PBEsol gives In1 Li2 Lu1 O4 [No. 119] (at the lattice parameters of Li$_2$ScInO$_4$) (remark: without LO-TO splitting) a top zone-centre optical mode of 599 cm⁻¹.
MACE-MPA-0+D3(BJ) (machine-learned potential) predicts that Y3AlO6 [Cm] (remark: without LO-TO splitting) has a top zone-centre optical mode of 717 cm⁻¹.
GFN1-xTB (tight binding) gives Ga4AlSbAs4 [R3m] (remark: without LO-TO splitting) a top zone-centre optical mode of 323 cm⁻¹.
PET-OMAD-S (machine-learned potential) gives In4AsSb3 [P-4m2] (remark: without LO-TO splitting) a top zone-centre optical mode of 194 cm⁻¹.
LDA gives CuPt-ordered InP$_{0.5}$As$_{0.5}$ (remark: without LO-TO splitting) a top zone-centre optical mode of 311 cm⁻¹.
PET-MAD-S 1.6 (machine-learned potential) gives Al3 In3 N1 Sb5 [No. 156] (remark: without LO-TO splitting) a top zone-centre optical mode of 544 cm⁻¹.
LDA predicts that Ba1 Ca2 Sb2 [No. 164] (remark: without LO-TO splitting) has a top zone-centre optical mode of 188 cm⁻¹.
PBE+D3(BJ) predicts that Cd1 Mo1 O6 Te1 [No. 113] (under biaxial strain of -1% in the (001) plane) (remark: without LO-TO splitting) has a top zone-centre optical mode of 938 cm⁻¹.
PBEsol gives C2 Si1 Zr1 [No. 160] (+0.8% uniaxial deformation along [0001]) (remark: without LO-TO splitting) a top zone-centre optical mode of 753 cm⁻¹.
PET-MAD-S 1.6 (machine-learned potential) gives Cl6 Cs2 W1 Zr1 [No. 164] (remark: without LO-TO splitting) a top zone-centre optical mode of 281 cm⁻¹.
PET-OMAD-S (machine-learned potential) predicts that Nb1 Se5 Ta1 [No. 6] (remark: without LO-TO splitting) has a top zone-centre optical mode of 306 cm⁻¹.
GFN1-xTB (tight binding) predicts that Ge1 Si2 [No. 44] (under biaxial strain of +1.6% in the (001) plane) (remark: without LO-TO splitting) has a top zone-centre optical mode of 420 cm⁻¹.
PET-OMat-S (machine-learned potential) predicts that ordered Rb$_{0.5}$Li$_{0.5}$S [No. 156] (remark: without LO-TO splitting) has a top zone-centre optical mode of 458 cm⁻¹.
PET-OMat-S (machine-learned potential) gives MnP-type NiSi [Pnma] (+2% biaxial strain in the (001) plane) (remark: without LO-TO splitting) a top zone-centre optical mode of 398 cm⁻¹. In the lab, NiSi (Pnma) shows a highest zone-centre phonon of 398 cm⁻¹ (film, Raman scattering at room temperature).
PET-MAD-S 1.6 (machine-learned potential) predicts that Pt1 Rh1 [No. 166] (remark: without LO-TO splitting) has a top zone-centre optical mode of 229 cm⁻¹.
PBE predicts that Li1 Mg1 P1 [No. 62] (remark: without LO-TO splitting) has a top zone-centre optical mode of 443 cm⁻¹.
LDA gives a sheet of vanadium(IV) sulfide (ε$_{yy}$ = +3%, other strain components zero, y in-plane and ⊥ shortest lattice vector) (remark: without LO-TO splitting) a top zone-centre optical mode of 446 cm⁻¹.
r²SCAN+rVV10 gives As [Cmce] (at 1 GPa) (remark: doubtful: it relaxed to a cell whose proportions differ from the given one's by over 8%; without LO-TO splitting) a top zone-centre optical mode of 271 cm⁻¹. Measurements on As (orthorhombic black-phosphorus type, Cmce) at ambient pressure find a highest zone-centre phonon of 257.9 cm⁻¹ (polarised Raman spectroscopy).
PBEsol predicts that BiCrO3 [R32] (remark: without LO-TO splitting) has a top zone-centre optical mode of 597 cm⁻¹.
LDA gives Cs2PdC2 [P-3m1] (remark: without LO-TO splitting) a top zone-centre optical mode of 1862 cm⁻¹. When it is measured, the highest zone-centre phonon is 1841 cm⁻¹ (powder, Raman).
PBEsol predicts that tantalum monoarsenide [No. 109] (under biaxial strain of -3% in the (110) plane) (remark: without LO-TO splitting) has a top zone-centre optical mode of 297 cm⁻¹. In the lab, unstrained TaAs (non-centrosymmetric body-centred tetragonal, I41md) shows a highest zone-centre phonon of 260.9 cm⁻¹ (single crystal, 300 K, polarized Raman scattering).
r2SCAN gives ordered Ba$_{0.5}$Ca$_{0.5}$ [No. 221] (remark: without LO-TO splitting) a top zone-centre optical mode of 127 cm⁻¹.
PBEsol predicts that NaLiNb2O6 [R3] (at 4.5 GPa) (remark: without LO-TO splitting) has a top zone-centre optical mode of 911 cm⁻¹.
SevenNet-l3i5 (machine-learned potential) predicts that N3 Nb1 Ta2 [No. 155] (under biaxial strain of +1.6% in the (10$\bar{1}$0) plane) (remark: without LO-TO splitting) has a top zone-centre optical mode of 542 cm⁻¹.
PET-MAD-S 1.6 (machine-learned potential) gives Al2 Ta1 W1 [No. 156] (remark: without LO-TO splitting) a top zone-centre optical mode of 399 cm⁻¹.
PET-OMAD-S+D3(BJ) (machine-learned potential) predicts that ordered Hg$_{0.5}$Cd$_{0.5}$Se [No. 156] (shear strain of +3% between the [1$\bar{1}$00] and [0001] directions) (remark: without LO-TO splitting) has a top zone-centre optical mode of 192 cm⁻¹.
PET-OMat-S+D3(BJ) (machine-learned potential) predicts that Al2SeS [P-6m2] (remark: without LO-TO splitting) has a top zone-centre optical mode of 476 cm⁻¹.
PET-OMat-S+D3(BJ) (machine-learned potential) gives ordered WS$_{1.5}$Te$_{0.5}$ [No. 26] (remark: without LO-TO splitting) a top zone-centre optical mode of 415 cm⁻¹.
Tersoff (force field) gives Ge1 Si5 [No. 156] (under biaxial strain of +1.5% in the (0001) plane) (remark: without LO-TO splitting) a top zone-centre optical mode of 515 cm⁻¹.
RPBE gives nickel difluoride [No. 136] (at the lattice parameters of VF$_2$) (remark: without LO-TO splitting) a top zone-centre optical mode of 401 cm⁻¹.
MACE-MPA-0+D3(BJ) (machine-learned potential) predicts that Ga1 In2 O6 Y1 [No. 146] (remark: without LO-TO splitting) has a top zone-centre optical mode of 602 cm⁻¹.
PET-OMAD-S (machine-learned potential) predicts that 3C-carborundum [No. 216] (remark: without LO-TO splitting) has a top zone-centre optical mode of 782 cm⁻¹. In the lab, it shows a highest zone-centre phonon of 797.5 cm⁻¹ (3C (zinc blende), 292 K, FTIR reflectance).